Computed values

In the lab, ScN (Fm-3m) shows a bulk modulus of 221 GPa (powder, synchrotron XRD in a diamond anvil cell to 53.9 GPa). PBEsol gives ScN in P6$_3$/mmc, hexagonal (starting prototype: NiAs) a bulk modulus of 199 GPa.
PET-MAD-S 1.6 (machine-learned potential) predicts that PbSnO3 in Amm2 (+2.25% biaxial strain in the (010) plane) (remark: without LO-TO splitting) has a top optical phonon of 629 cm⁻¹.
PBE predicts that NaSr3BiO6 in R-3c has a volume of 15.9 Å³ per atom.
PBE gives Ga$_2$CuO$_4$ in Fd-3m, cubic (remark: not the ground state; doubtful) a density of states within about 0.4 eV of the Fermi level of 0.480 states/eV per atom.
revPBE predicts that TiMoN2 in P-3m1 has a density of states within about 0.2 eV of the Fermi level of 0.307 states/eV per atom, a mean Fermi velocity of 3.553 10⁵ m/s, a shear modulus (Hill average) of 206.8 GPa, a Young's modulus (Hill average) of 504.6 GPa, an elastic constant C11 of 511.2 GPa and an elastic constant C12 of 169.8 GPa.
EAM (force field) predicts that Ag$_3$Co in Pmm2, orthorhombic has a shear modulus (Hill average) of 39.96 GPa, a Young's modulus (Hill average) of 107.6 GPa, a Poisson's ratio (Hill average) of 0.346, a longitudinal speed of sound in a polycrystal of 4.104 km/s, a transverse speed of sound in a polycrystal of 1.989 km/s and an elastic Debye temperature of 265.6 K.
Experiment gives SiO2 (α-quartz, P3121) a band gap of 8.9 eV. GW (G0W0@PBE) predicts that fluorite SiO$_2$ has a theoretical band gap of 3.28 eV.
PBEsol predicts that ZnCd$_2$NiSe$_4$ in Pm, monoclinic has a density of states within about 0.2 eV of the Fermi level of 0.436 states/eV per atom, a spin polarisation near the Fermi level of -60.41 % and a largest spin moment on one atom of 1.264 μB.
LDA gives ordered Hg$_{0.5}$Zn$_{0.5}$S in P6$_3$mc, hexagonal (remark: doubtful: it includes the strain energy of another functional's geometry) an energy of formation of -0.52 eV per atom.
When Si0.5Ge0.5 (diamond-type random alloy, Fd-3m) is measured, the highest zone-centre phonon is 490 cm⁻¹ (film, 300 K, Raman scattering). Tersoff (force field) gives SiGe in Pmma (remark: without LO-TO splitting) a top optical phonon of 511 cm⁻¹.
When Ag (Fm-3m) is measured, the shear modulus is 29 GPa (fcc), the Young's modulus is 82.7 GPa (fcc), the C11 is 124 GPa (single crystal, 300 K), the C12 is 93.4 GPa (single crystal, 293 K) and the C44 is 43.7 GPa (single crystal). r2SCAN predicts that fcc Ag has a mean Fermi velocity of 14.68 10⁵ m/s, a shear modulus (Hill average) of 29.78 GPa, a Young's modulus (Hill average) of 81.60 GPa, an elastic constant C11 of 125.5 GPa, an elastic constant C12 of 93.93 GPa and an elastic constant C44 of 45.49 GPa.
PBE+D3(BJ) gives SbVSe4 in P-6m2 a net moment of 0.16 μB per atom.
RPBE gives hexagonal Na$_3$Sb in P6$_3$/mmc, hexagonal (+1.6% (0001) biaxial strain, out-of-plane dimension fixed) a lowest optical phonon at the zone centre (negative if imaginary) of 37.51 cm⁻¹.
Experiment gives unstrained AlAs (cubic, F-43m) a density of 3.76 g/cm³ (300 K). PBEsol gives wurtzite AlAs in P6$_3$mc, hexagonal ((10-10) plane strained biaxially by -2%) a lattice constant c of 6.461 Å, a density of 3.783 g/cm³, a mean distance to the nearest neighbour of 2.437 Å, a shortest distance from As to its first shell of neighbours of 2.437 Å, a longest distance from As to its first shell of neighbours of 2.452 Å and a strain normal to the (10-10) plane of 1.428 %.
PET-OMat-S (machine-learned potential) predicts that HfWN2 in P-6m2 has a volume of 11.0 Å³ per atom.
GLLB-SC predicts that h-BN in P6$_3$/mmc, hexagonal (uniaxial [0001] strain of +3%, laterally clamped) (remark: doubtful) has a hole mass (harmonic mean over directions) of 1.031 m_e.
HSE06 predicts that TiZrHf$_2$S$_8$ in P-42m, tetragonal (external pressure of 2.5 GPa) has a theoretical smallest direct gap of 1.505 eV.
MACE-MPA-0 (machine-learned potential) predicts that Mo9PtTiCu in P4mm has a volume of 15.5 Å³ per atom.
r2SCAN gives ordered Hf$_{0.25}$Zr$_{0.75}$O$_2$ in Amm2, orthorhombic ((010) plane strained biaxially by +0.5%) a theoretical band gap of 4.68 eV.
PBEsol gives a freestanding sheet of PtO$_2$ (under an in-plane biaxial strain of -0.8%) an energy relative to the unstrained cell of 2.390 meV/atom and a mean in-plane stress, positive in tension of -1.489 N/m.
When AlSb (zincblende, F-43m) at ambient pressure is measured, the smallest direct gap is 2.22 eV. GW (G0W0@PBE) gives B3 AlSb (external pressure of 0.5 GPa) a theoretical smallest direct gap of 2.143 eV.
PET-OMat-S (machine-learned potential) predicts that TaRuCoTi in P4mm has an elastic constant C44 of 78.67 GPa, a Poisson's ratio (Hill average) of 0.335, a longitudinal speed of sound in a polycrystal of 5.234 km/s, a transverse speed of sound in a polycrystal of 2.610 km/s and an elastic Debye temperature of 356.3 K.
PBE gives CaCu3Zn2 in Cmmm (-2% biaxial strain in the (010) plane) a density of states within about 0.2 eV of the Fermi level of 0.444 states/eV per atom and an energy relative to the unstrained cell of 6.948 meV/atom.
PET-MAD-S 1.6 (machine-learned potential) predicts that SnAg$_3$Cu$_2$ in Amm2, orthorhombic (external pressure of 1.5 GPa) has a volume of 16.3 Å³ per atom.
HSE06 gives a freestanding sheet of GeO an electron affinity of 2.91 eV.
PET-MAD-S 1.6 (machine-learned potential) predicts that ordered CsCl$_{0.25}$Br$_{0.75}$ in Cmmm, orthorhombic has a volume of 39.1 Å³ per atom.
WC predicts that AlAgO$_2$ in Pna2$_1$, orthorhombic (+2.4% (010) biaxial strain, out-of-plane dimension fixed) has an energy relative to the unstrained cell of 10.95 meV/atom and a mean in-plane stress, positive in tension of 5.519 GPa.
PET-OMat-S (machine-learned potential) predicts that Ti$_2$TaN$_3$ in R32, rhombohedral has an elastic constant C44 of 161.3 GPa, a Poisson's ratio (Hill average) of 0.219, a longitudinal speed of sound in a polycrystal of 7.857 km/s, a transverse speed of sound in a polycrystal of 4.711 km/s and an elastic Debye temperature of 715.8 K.
Stillinger-Weber (force field) predicts that ordered Cd$_{0.8}$Hg$_{0.2}$S in Imm2, orthorhombic (+3% (001) biaxial strain, out-of-plane dimension fixed) (remark: without LO-TO splitting) has a top optical phonon of 363 cm⁻¹.
In the lab, TaFePb2O6 (alloy, R3m) shows an ordered moment of 3.08 μB (for Fe, 10 K, neutron powder diffraction). r2SCAN gives TaFePb$_2$O$_6$ in P4/mmm, tetragonal (remark: not the ground state) a density of states within about 0.2 eV of the Fermi level of 0.097 states/eV per atom, a spin polarisation near the Fermi level of -55.29 % and a largest spin moment on one atom of 4.034 μB.
LDA predicts that a sheet of BiSbIBr5 (+0.75% biaxial strain in its plane) (remark: doubtful) has an ionization potential of 7.07 eV.
PET-OMat-S+D3(BJ) (machine-learned potential) predicts that As$_2$SeTe$_2$ in R3m, rhombohedral has a lowest optical phonon at the zone centre (negative if imaginary) of 33.69 cm⁻¹.